- trigonal Zn7HgS7Se (#156): B3PW91 calculated electronic band gap 1.54 eV
- Hf2CS MAX phase, (0001)-plane biaxial strain: -3%, cell clamped out of plane: BEEF-vdW calculated electronic band gap 0.00 eV
- tetragonal CaTiO3 (I4/mcm), +1.5% shear strain between [100] and [001]: DFT-LDA calculated electronic band gap 2.26 eV [experiment: unstrained CaTiO3 (Pnma): band gap = 3.3 eV (powder, diffuse reflectance)]
- trigonal calcium borophosphate (#154): GGA-PBEsol calculated electronic band gap 5.28 eV
- orthorhombic AlZr3N (#63), (010) in-plane biaxial strain of +1.6%: HSE06 hybrid DFT calculated electronic band gap 0.00 eV
- monoclinic HgPbS2 (#11): HSE06 hybrid DFT calculated electronic band gap 1.19 eV
- orthorhombic SnZrPb2O6 (#25), (001)-plane biaxial strain: +2%, cell clamped out of plane: GW (G0W0@r2SCAN) calculated electronic band gap 3.45 eV
- rhombohedral PdB2SiO6 (#148): GGA-PBEsol calculated electronic band gap 0.00 eV
- orthorhombic Al5P2AsSb2 (#44): HSE06 hybrid DFT calculated electronic band gap 1.33 eV
- tetragonal GaAu4Ca2Ge3 (#115): SCAN calculated electronic band gap 0.00 eV
- monoclinic ZrHf3S8 (#10): r2SCAN50 calculated electronic band gap 4.20 eV
- monoclinic ZnCuKO2 (#12): GGA-PBEsol calculated electronic band gap 0.00 eV
- tetragonal Fe4LaCaGe4 (#123), with the lattice vectors of CaLaRu4Ge4: HSE06 hybrid DFT calculated electronic band gap 0.00 eV
- monoclinic NiPdGe2 (#11), under 3 GPa: HSE06 hybrid DFT calculated electronic band gap 0.00 eV
- monoclinic NpNaKCl6 (#8): HSE06 hybrid DFT calculated electronic band gap 3.60 eV
- tetragonal BiMnFr (#129): HSE06 hybrid DFT calculated electronic band gap 0.91 eV
- cubic CsAsCl6 (#216), with the lattice vectors of CsVCl6: RS-DDH calculated electronic band gap 4.47 eV
- V6CrFe (Cmmm), at 5 GPa: HSE06 hybrid DFT calculated electronic band gap 0.00 eV
- trigonal In2Pd2AgNi (#156), with the lattice vectors of NiAgCu2In2: HSEsol calculated electronic band gap 0.00 eV
- trigonal B4NP2As (#156), under 2.5 GPa: GGA-PBEsol calculated electronic band gap 0.00 eV
- monoclinic BiAs7S12 (#6): mTASK calculated electronic band gap 1.54 eV
- tetragonal Ga2TiMg (#123): HSE06 hybrid DFT calculated electronic band gap 0.00 eV
- Fe3CoPdNi (P3m1): GGA-PBEsol calculated electronic band gap 0.00 eV
- HfSiC2 (P-4m2): r2SCAN meta-GGA calculated electronic band gap 0.00 eV
- monoclinic V3WP4 (#6): HSE06 hybrid DFT calculated electronic band gap 0.00 eV
- NpAl3 (Pm-3m), +3% uniaxial strain along [110]: HSE06 hybrid DFT (remark: not the ground state) calculated electronic band gap 0.00 eV
- tetragonal AlNaS2 (#122): MS0 calculated electronic band gap 4.75 eV
- rhombohedral Zn3BeTeS3 (#160), Cm-type order, 50% pairs of dissimilar atoms: LDA+U calculated electronic band gap 1.49 eV
- rhombohedral WTiCSi (#160): N12-SX calculated electronic band gap 0.00 eV
- orthorhombic HgAs2 (#33), with the lattice vectors of ZnAs2: LAK calculated electronic band gap 1.11 eV
- orthorhombic TiLaNO2 (#51): HSE06 hybrid DFT calculated electronic band gap 1.81 eV
- cubic GaTlHf6N (#216): GGA-PBEsol calculated electronic band gap 0.00 eV